First-principles data

cubic Sc$_3$Sn (Pm$\bar{3}$m, #221) was studied in vdW-DF2, where its density of states within about 0.2 eV of the Fermi energy equals 2.121 states/eV per atom, its average Fermi velocity equals 1.702 10⁵ m/s, its polycrystalline shear modulus in the Voigt-Reuss-Hill approximation equals 25.20 GPa, its aggregate Young's modulus Y (VRH) equals 66.40 GPa, its C$_{11}$ equals 86.40 GPa and its C$_{12}$ equals 47.69 GPa.

Within vdW-DF3-opt1, tetragonal Hf$_3$PdNi$_2$ (P4/mmm, #123) is found to have a density of states within about 0.2 eV of the Fermi energy of 0.963 states/eV per atom.

tetragonal TaCrAl$_6$ (P4/mmm, #123) was studied in r²SCAN, where its density of states within about 0.2 eV of the Fermi energy equals 0.230 states/eV per atom, its spin polarisation in the vicinity of the Fermi level equals -13.96 % and its maximum local spin moment equals 2.542 μ_B.

RhSn (P213) (at 3 GPa) was studied in r²SCAN, where its density of states within about 0.2 eV of the Fermi energy equals 0.264 states/eV per atom.

Within r²SCAN, orthorhombic AuSn (Cmmm, #65) is found to have a density of states within about 0.2 eV of the Fermi energy of 0.426 states/eV per atom, an average Fermi velocity of 12.22 10⁵ m/s and a relative energy vs. the P4/mmm polymorph of 1.96 meV/atom.

Within PBEsol, NiAs-type NbS (P63/mmc) (-3% uniaxial strain along [1-100]) is found to have a density of states within about 0.2 eV of the Fermi energy of 0.642 states/eV per atom, an average Fermi velocity of 5.331 10⁵ m/s, an energy difference ΔE with respect to the unstrained lattice of 7.641 meV/atom and a σ (uniaxial, tension positive) of -5.675 GPa.

Within r²SCAN+D3(BJ)-ATM+SOC, monoclinic TaPt$_2$Se$_3$Te$_3$ (Cm, #8) is found to have a density of states within about 0.2 eV of the Fermi energy of 0.482 states/eV per atom.

Within rev-vdW-DF2+SOC, trigonal Ti$_3$S$_3$Se$_2$Te (P3m1, #156) is found to have a density of states within about 0.2 eV of the Fermi energy of 0.706 states/eV per atom.

Within HSE06, tetragonal Mo$_2$CrPtN (P4/mmm, #123) (remark: doubtful) is found to have a density of states within about 0.2 eV of the Fermi energy of 0.381 states/eV per atom, a spin polarisation in the vicinity of the Fermi level of -21.25 % and a maximum local spin moment of 2.762 μ_B.

Sn2ZnS3 (I4/mmm) was studied in rVV10, where its density of states within about 0.2 eV of the Fermi energy equals 0.084 states/eV per atom.

MnFe3Si4 (R3) (-1.6% biaxial strain in the (0001) plane) was studied in r²SCAN, where its density of states within about 0.2 eV of the Fermi energy equals 0.551 states/eV per atom, its spin polarisation in the vicinity of the Fermi level equals -73.79 % and its maximum local spin moment equals 2.054 μ_B.

Within OFR2, cubic PtRh$_3$Al$_4$ (Im$\bar{3}$m, #229) is found to have a density of states within about 0.2 eV of the Fermi energy of 0.531 states/eV per atom.

rhombohedral Pt$_2$S$_3$ (R$\bar{3}$m, #166) (external pressure of 4.5 GPa) was studied in GFN1-xTB (tight binding), where its density of states within about 0.2 eV of the Fermi energy equals 0.273 states/eV per atom.

tetragonal Hf$_4$WN$_4$ (I4/m, #87) (+1.2% isotropic strain within the (100) plane) was studied in OFR2, where its density of states within about 0.2 eV of the Fermi energy equals 0.172 states/eV per atom.

Experiment gives unstrained MnAlGe (P4/nmm) an ordered moment of 1.4 μB (powder, for Mn, neutron diffraction). Within rev-vdW-DF2+SOC, C38-type MnAlGe (+0.5% uniaxial strain parallel to [100]) is found to have a density of states within about 0.2 eV of the Fermi energy of 0.566 states/eV per atom, a maximum local spin moment of 1.743 μ_B and a largest orbital moment magnitude on any atom of 0.021 μ_B.

Within r²SCAN, rhombohedral ZnMn$_2$CrO$_6$ (R3, #146) (+1.5% isotropic strain within the (0001) plane) (remark: doubtful: the cell's symmetry or starting geometry may have kept it from a lower structure) is found to have a density of states within about 0.2 eV of the Fermi energy of 0.207 states/eV per atom and a spin polarisation in the vicinity of the Fermi level of 100 %.

TiMn2In (P4/mmm) (on the lattice of TiMn2Al) was studied in rSCAN (remark: doubtful), where its density of states within about 0.2 eV of the Fermi energy equals 0.341 states/eV per atom, its average Fermi velocity equals 2.854 10⁵ m/s, its spin polarisation in the vicinity of the Fermi level equals -49.29 % and its maximum local spin moment equals 2.184 μ_B.

Within HSE06, Pd5PbSb (P4/mmm) is found to have a density of states within about 0.2 eV of the Fermi energy of 0.287 states/eV per atom.

trigonal Li$_2$VF$_6$ (P$\bar{3}$1m, #162) was studied in PBEsol+SOC, where its density of states within about 0.2 eV of the Fermi energy equals 0.784 states/eV per atom, its maximum local spin moment equals 0.961 μ_B and its largest orbital moment magnitude on any atom equals 0.097 μ_B.

cubic Fe$_3$CuO (Pm$\bar{3}$m, #221) was studied in r²SCAN, where its density of states within about 0.2 eV of the Fermi energy equals 0.753 states/eV per atom, its spin polarisation in the vicinity of the Fermi level equals -59.01 %, its polycrystalline shear modulus in the Voigt-Reuss-Hill approximation equals 57.68 GPa, its aggregate Young's modulus Y (VRH) equals 148.7 GPa, its C$_{11}$ equals 232.0 GPa and its C$_{12}$ equals 60.27 GPa.

D022 NbAl3 (I4/mmm) (-2% biaxial strain in the (110) plane) was studied in revTPSS, where its density of states within about 0.2 eV of the Fermi energy equals 0.155 states/eV per atom, its average Fermi velocity equals 2.899 10⁵ m/s, its energy difference ΔE with respect to the unstrained lattice equals 14.66 meV/atom and its average in-plane stress (tensile positive) equals -7.645 GPa.

Within r²SCAN, TaNb2P3 (Immm) (at 3 GPa) is found to have a density of states within about 0.2 eV of the Fermi energy of 0.605 states/eV per atom.

Within PBEsol, Hf6IrCo (I4/mmm) is found to have a density of states within about 0.2 eV of the Fermi energy of 0.960 states/eV per atom, a spin polarisation in the vicinity of the Fermi level of -9.72 % and a maximum local spin moment of 0.867 μ_B.

Within OFR2, Co5Ir (P4/mmm) is found to have a density of states within about 0.2 eV of the Fermi energy of 1.266 states/eV per atom, a spin polarisation in the vicinity of the Fermi level of -41.42 % and a maximum local spin moment of 1.753 μ_B.

Ni7Cu2 (C2/m) (on the lattice of Pd7Cu2) was studied in BEEF-vdW, where its density of states within about 0.2 eV of the Fermi energy equals 1.875 states/eV per atom, its spin polarisation in the vicinity of the Fermi level equals -79.97 % and its maximum local spin moment equals 0.696 μ_B.

Within HSE06, monoclinic Zr$_4$CoSi$_4$ (C2/m, #12) is found to have a density of states within about 0.2 eV of the Fermi energy of 0.245 states/eV per atom.

MnFeGe (Pmmn) (+1.6% biaxial strain in the (001) plane) was studied in SCAN+rVV10, where its density of states within about 0.2 eV of the Fermi energy equals 0.446 states/eV per atom, its spin polarisation in the vicinity of the Fermi level equals -36.88 % and its maximum local spin moment equals 3.195 μ_B.

monoclinic Cu$_2$HgPbSeTe$_3$ (Cm, #8) (in the unit cell of Cu$_2$HgGeSeTe$_3$) was studied in PBEsol, where its density of states within about 0.2 eV of the Fermi energy equals 0.184 states/eV per atom.

Within PBEsol+SOC, cubic Hf$_4$BP$_3$ (Pm$\bar{3}$m, #221) is found to have a density of states within about 0.2 eV of the Fermi energy of 0.370 states/eV per atom.

Within PBEsol, monoclinic Ti$_2$PdNiSi$_4$ (Pm, #6) is found to have a density of states within about 0.2 eV of the Fermi energy of 0.402 states/eV per atom.

rhombohedral Ge$_3$Si$_4$C$_3$ (R3m, #160) (in the unit cell of Sn$_3$Si$_4$C$_3$) was studied in revTPSS (remark: doubtful), where its density of states within about 0.2 eV of the Fermi energy equals 0.109 states/eV per atom.

Within PBEsol, orthorhombic Y$_2$Ni$_2$Zn (Immm, #71) (+1.5% shear, axes [100] and [010]) is found to have a density of states within about 0.2 eV of the Fermi energy of 0.684 states/eV per atom, an energy difference ΔE with respect to the unstrained lattice of 0.668 meV/atom and a shear stress component of 0.790 GPa.